Simulation summary

According to GGA-PBEsol, fluorite-type cobalt disilicide (+2% strain applied along the [110] axis) has an electronic density of states near the Fermi level (within about 0.2 eV) of 0.345 states/eV per atom, an average electron speed at the Fermi level of 7.381 10⁵ m/s, an isotropically averaged Drude plasma energy of 6.412 eV, a product of resistivity and electron mean free path, averaged over directions of 9.281 10⁻¹⁶ Ω m², a strain energy of 3.609 meV atom⁻¹ and a longitudinal stress in uniaxial tension (+) or compression (−) of 4.640 GPa. Measurements on unstrained CoSi2 (Fm-3m) find a plasma energy of 5.8 eV (optical).
At the LDA (VWN) level, MoSb (space group P-6m2) shows an electronic density of states near the Fermi level (within about 0.2 eV) of 0.488 states/eV per atom, an average electron speed at the Fermi level of 5.215 10⁵ m/s, an isotropically averaged Drude plasma energy of 4.430 eV, an intraband plasma frequency ωp (E ∥ ab) of 4.276 eV, a c-axis Drude plasma frequency of 4.724 eV and a product of resistivity and electron mean free path, averaged over directions of 14.34 10⁻¹⁶ Ω m².
According to DFT-LDA, YCd (space group Pm-3m) has an electronic density of states near the Fermi level (within about 0.2 eV) of 1.217 states/eV per atom and an average electron speed at the Fermi level of 2.791 10⁵ m/s.
According to r2SCAN meta-GGA, OsS₂ (osmium disulfide) (space group P4₂/mnm) has an electronic density of states near the Fermi level (within about 0.2 eV) of 0.255 states/eV per atom.
At the vdW-DF2 level, RuAgCu2 (space group P3m1) shows an electronic density of states near the Fermi level (within about 0.2 eV) of 0.896 states/eV per atom and an average electron speed at the Fermi level of 4.116 10⁵ m/s.
At the DFT-LDA level, AuBr (gold(I) bromide) (space group Cmcm) shows an electronic density of states near the Fermi level (within about 0.2 eV) of 0.211 states/eV per atom and an average electron speed at the Fermi level of 3.720 10⁵ m/s.
At the vdW-DF2 level, C15 LaIr₂ shows an electronic density of states near the Fermi level (within about 0.2 eV) of 0.592 states/eV per atom.
According to GGA-PBEsol, C15 yttrium dialuminide has an electronic density of states near the Fermi level (within about 0.2 eV) of 0.642 states/eV per atom, a GH of 63.65 GPa, a Young's modulus (Voigt–Reuss–Hill average) of 152.6 GPa, an elastic stiffness constant C11 of 182.3 GPa, an elastic stiffness constant C12 of 35.39 GPa and an elastic stiffness constant C44 of 57.85 GPa. Measurements on it find a C11 of 171 GPa.
At the r2SCAN meta-GGA level, hcp Sc (space group P63/mmc) (at 3 GPa) shows an electronic density of states near the Fermi level (within about 0.2 eV) of 1.829 states/eV per atom, an average electron speed at the Fermi level of 2.485 10⁵ m/s, an isotropically averaged Drude plasma energy of 3.967 eV, an intraband plasma frequency ωp (E ∥ ab) of 3.205 eV, a c-axis Drude plasma frequency of 5.163 eV and a product of resistivity and electron mean free path, averaged over directions of 8.836 10⁻¹⁶ Ω m².
According to GGA-PBEsol, In₂PAs (space group R-3m) has an electronic density of states near the Fermi level (within about 0.2 eV) of 0.530 states/eV per atom, an average electron speed at the Fermi level of 7.139 10⁵ m/s, a GH of 32.28 GPa, a Young's modulus (Voigt–Reuss–Hill average) of 85.06 GPa, an elastic stiffness constant C11 of 119.4 GPa and an elastic stiffness constant C12 of 51.48 GPa.
According to GGA-PBEsol, hcp Mg (space group P63/mmc) has an electronic density of states near the Fermi level (within about 0.2 eV) of 0.375 states/eV per atom, an average electron speed at the Fermi level of 10.37 10⁵ m/s, a GH of 20.23 GPa, a Young's modulus (Voigt–Reuss–Hill average) of 51.56 GPa, an elastic stiffness constant C11 of 67.15 GPa and an elastic stiffness constant C12 of 27.98 GPa. When Mg (P63/mmc) is measured, the shear modulus is 16.5 GPa (hcp), the Young's modulus is 45 GPa (soft), the C11 is 59.7 GPa (experimental value quoted from the AIP Handbook) and the C12 is 25.61 GPa (hcp, single crystal, 300 K).
According to RPBE, VMoN₂ (space group Imm2) has an electronic density of states near the Fermi level (within about 0.2 eV) of 0.507 states/eV per atom and an average electron speed at the Fermi level of 3.790 10⁵ m/s.
According to GGA-PBE, cubic lutetium dihydride has an electronic density of states near the Fermi level (within about 0.2 eV) of 0.194 states/eV per atom and an average electron speed at the Fermi level of 7.182 10⁵ m/s.
According to GGA-PBE, hexagonal tantalum diboride (at 9 GPa) has an electronic density of states near the Fermi level (within about 0.2 eV) of 0.339 states/eV per atom and an average electron speed at the Fermi level of 8.769 10⁵ m/s.
According to DFT-LDA, Au₂AgSn (space group P-6m2) has an electronic density of states near the Fermi level (within about 0.2 eV) of 0.478 states/eV per atom and an average electron speed at the Fermi level of 7.866 10⁵ m/s.
According to GGA-PBE, TiNb₂CN₂ (space group P-6m2) has an electronic density of states near the Fermi level (within about 0.2 eV) of 0.703 states/eV per atom.